Computed values

CdMg$_{4}$S$_{4}$Te in #87 was studied in DFT-r2SCAN, where its volume equals 19.9 Å³/atom.
Y$_{3}$Sb$_{2}$Bi in #164 was studied in DFT-PBEsol, where its volume equals 29.2 Å³/atom.
Within SevenNet-l3i5 (machine-learned potential), ZrSi$_{2}$ in #63 (P = 20 GPa) is found to have a volume of 14.8 Å³/atom. In experiments on ZrSi2 (Cmcm) at ambient pressure, the volume is 16.79 Å³/atom (diffraction).
Within DFT-PBEsol, ZnPt$_{2}$Fe in #123 (-1.2% isotropic strain within the (001) plane) is found to have a volume of 13.6 Å³/atom.
Within DFT-PBEsol, YTaO4 in I41/a (at 20 GPa) is found to have a volume of 10.8 Å³/atom. Measurements on YTaO4 (P2/c) at ambient pressure find a volume of 12.22 Å³/atom (diffraction).
Within PET-MAD-S 1.6 (machine-learned potential), CoFeMn$_{2}$ in #38 is found to have a volume of 10.2 Å³/atom.
Within DFT-PBEsol, WTaGe$_{2}$Si$_{2}$ in #12 (P = 2.5 GPa) is found to have a volume of 14.5 Å³/atom.
C7H3BrN4 in P21 (at 1.5 GPa) was studied in r2SCAN+D3(BJ), where its volume equals 11.3 Å³/atom.
InFeGd$_{3}$ in #221 was studied in PET-OMat-S (machine-learned potential), where its volume equals 27.6 Å³/atom.
Ga$_{5}$N$_{2}$P$_{2}$As in #44 was studied in DFT-PBEsol, where its volume equals 16.6 Å³/atom.
Within GFN1-xTB (tight binding), SnSi$_{3}$ in #156 is found to have a volume of 24.2 Å³/atom.
Within DFT-PBEsol, SnCd3Se4 in Fmmm is found to have a volume of 23.2 Å³/atom.